TM predicts that orthorhombic Zr2Pd in No. 69 has an atomic volume of 20 Å3/atom. In experiments on Zr2Pd (I4/mmm), the volume is 19.87 Å³/atom (diffraction). r2SCAN+D3(BJ)-ATM gives rhombohedral Zn3In2O6 in No. 160 an atomic volume of 13 Å3/atom.